Crystal; Space group; System; Method; Remark; Compression modulus [GPa]; measured
MgCd2ZnSe4; P-42m; -; AM05; -; 52; -
TiZn7; #225; -; PET-OMAD-S (machine-learned potential); -; 89; -
PbZn2O3; Immm; -; r²SCAN; -; 139; -
Pt4Cu3AgAs8; P-3m1; -; MACE-MPA-0 (machine-learned potential); -; 99; -
Rh5PtAl6; #65; -; SevenNet-l3i5 (machine-learned potential); -; 191; -
ordered Mg0.25Cd0.75Se0.25Te0.75; #156; -; GGA-PBEsol; -; 42; -
orthorhombic perovskite MgTiO3; #62; -; MACE-MPA-0 (machine-learned potential); -; 186; MgTiO3 (R-3): bulk modulus 161 GPa (single crystal, high-pressure single-crystal X-ray diffraction)
Pt; -; -; GGA-PBEsol; -; 293; bulk modulus 280.1 GPa (single crystal, adiabatic)
Y6Rh2Al5SnGe4; #38; -; SevenNet-l3i5 (machine-learned potential); -; 93; -
Pb3F4Br2; #164; -; HSE; -; 13; -
Os4Rh5; I4/mmm; on the lattice of Os4Pt5; r²SCAN; -; 237; -
Hf3Sc3CoSb2; #189; -; HSE; -; 98; -
Ti2MoNi; #123; constrained to the Ti2MoPd lattice; GGA-PBEsol; -; 131; -
Pb2AlNbO6; Fm-3m; -; GGA-PBEsol; -; 186; -
Ta4InC2As; P-6m2; -; GGA-PBEsol; -; 208; -
Au6CdBi; Pmm2; -; GGA-PBEsol; -; 125; -
Ta2MoAl7Co; #8; -; PET-OMat-S (machine-learned potential); -; 138; -
VRuFeIn; #216; constrained to the TaRuFeIn lattice; r²SCAN; doubtful: the cells may be in different spin or electronic states, so their differences needn't come from the stated change; 141; -
Sc2TaFe; Imm2; -; HSE; -; 118; -
AlB2-type WB2; P6/mmm; -; GGA-PBEsol; -; 340; WB2 (P63/mmc): bulk modulus 349 GPa (powder, ultrasonic)
HfGa2F8; C2/m; -; r²SCAN; -; 55; -
Ni3N; #182; -; GGA-PBEsol; -; 231; -
Co4Pd3Pt2; #12; -; EAM (force field); -; 227; -
Sc5RhZn4; P4/mmm; -; SevenNet-l3i5 (machine-learned potential); -; 80; -